Benchmark for CeScSi-type GdTiGe

Lattice constant c: calculated: PBEsol 15.47 Å | lab: 15.412 Å (diffraction); 15.454 Å (diffraction)
Net moment: calculated: PBE 2.917 μB/atom; PBEsol 2.857 μB/atom; r2SCAN 3.007 μB/atom | lab: 2.333 μB (saturation moment per atom, polycrystal, 10 K, saturation magnetisation)
Volume: calculated: PET-OMat-S (machine-learned potential) 21.57 Å³/atom; PBE 21.6 Å³/atom; PBEsol 20.65 Å³/atom; r2SCAN 21.5 Å³/atom | lab: 21.43 Å³/atom (diffraction); 21.28 Å³/atom (diffraction)